Within PBE, RuCoNi₂Si₈ in R-3m is found to have a volume of 13.6 Å³ per atom. Co₂ZrSi₂ in I4/mmm was studied in PBEsol, where its volume equals 13.2 Å³ per atom. Within PBE, β-Ge3N4 in P63/m is found to have a volume of 12.9 Å³ per atom. Nb₅V₂C₃N₄ in Imm2 (biaxial ε∥ = -1.2%, (001) plane) was studied in PET-OMAD-S (machine-learned potential), where its volume equals 10.1 Å³ per atom. Within MACE-MPA-0 (machine-learned potential), BaSrZr₂O₆ in P4/mmm is found to have a volume of 15.1 Å³ per atom. SnGeSi2O8 in P3 (+0.8% biaxial strain in the (0001) plane) was studied in PBE+D3, where its volume equals 18.0 Å³ per atom. Within rigid-ion Morse (force field), BaCaTi₂O₆ in P4/mmm (biaxial ε∥ = -2.4%, (110) plane) is found to have a volume of 11.7 Å³ per atom. SnZn₃Hf₄O₁₂ in Im-3 was studied in PET-OMat-S (machine-learned potential), where its volume equals 12.2 Å³ per atom. Within PBE, KCuH₂O₂ in Amm2 is found to have a volume of 12.5 Å³ per atom. Within PET-MAD-S 1.6 (machine-learned potential), rhombohedral germanium telluride is found to have a volume of 27.8 Å³ per atom. Measurements on GeTe (Fm-3m) find a volume of 27.16 Å³/atom (diffraction). Ga₂AlAs₃ in P3m1 (biaxial ε∥ = +3%, (0001) plane) was studied in PBEsol+D3(BJ), where its volume equals 23.1 Å³ per atom. Within MACE-MPA-0 (machine-learned potential), La₄O₃S₃ in P2/m is found to have a volume of 21.8 Å³ per atom.